Calculated properties

- orthorhombic CsC [Immm]: hybrid DFT (HSE06) ρ$_{calc}$ 3.377 g cm⁻³, mean NN distance 2.299 Å, a-axis lattice constant 5.325 Å, lattice parameter b 6.561 Å, c lattice constant 8.159 Å, average Cs-site bond length (6 nearest neighbors) 3.392 Å
- tetragonal K$_2$CdSnS$_4$ [I-42m], at a pressure of 6 GPa: hybrid DFT (HSE06) calculated E$_g$ (direct) 3.451 eV
- tetragonal HfAgZn$_4$ [P4/mmm]: N12 min. optical phonon freq. at Γ (imag. as negative) 74.99 cm^-1
- trigonal Hg$_8$Se$_5$Te$_3$ [P3m1]: hybrid DFT (HSE06) calculated electronic band gap 0.00 eV
- monoclinic Na$_2$AsInTe$_4$ [P2/m]: MVS calculated E$_g$ (direct) 1.266 eV
- BeNa2SnS4 [I-4]: PET-OMat-S (machine-learned potential) Voigt–Reuss–Hill shear modulus 15.41 GPa, Young's modulus (Voigt–Reuss–Hill average) 40.33 GPa, elastic stiffness coefficient c$_{11}$ 72.09 GPa, elastic stiffness coefficient c$_{12}$ 25.44 GPa, elastic stiffness coefficient c$_{13}$ 29.66 GPa, elastic stiffness coefficient c$_{33}$ 32.06 GPa
- CaCdZn2S4 [Amm2]: vdW-DF-cx (remark: doubtful: it includes the strain energy of another functional's geometry) E$_{form}$ -1.04 eV/atom
- rhombohedral cesium hexafluorobromate [R-3m]: DD-RSH-CAM calculated electronic band gap 7.70 eV
- cubic Fe$_3$Ge [Pm-3m], +0.8% (001) biaxial strain: hybrid DFT (HSE06) magnetic moment per atom 2.13 μB/atom [expt.: unstrained Fe3Ge (cubic, Pm-3m): saturation moment per atom = 1.65 μB]
- Sc2TaC2 [C2/c]: r2SCAN+SOC D(E) averaged from about 0.2 eV below to about 0.2 eV above E$_F$ 0.356 states/eV per atom
- tetragonal TlPd$_5$As [P4/mmm], using the CdPd$_5$As cell parameters: hybrid DFT (HSE06) min. optical phonon freq. at Γ (imag. as negative) 81.84 cm^-1
- cubic Sr$_2$PtPd [Fm-3m]: DFT (r2SCAN) (remark: without LO-TO splitting) top zone-centre optical mode 142 cm^-1
- tetragonal CdHg$_2$Zn$_2$Se$_5$ [I-4m2], -2% (001) biaxial strain: DFT-PBEsol (remark: without LO-TO splitting) top zone-centre optical mode 219 cm^-1
- NiCo2GeSi2 [P4mm]: DFT-PBEsol magnetic moment per atom 0.02 μB/atom
- rhombohedral Hg$_4$MgSeTe$_4$ [R3m]: DFT (r2SCAN) E$_{form}$ -0.37 eV/atom
- 2H-tungsten diselenide: r2SCANh calculated electronic band gap 1.56 eV [expt.: band gap = 1.3 eV (2H, time-resolved ARPES)]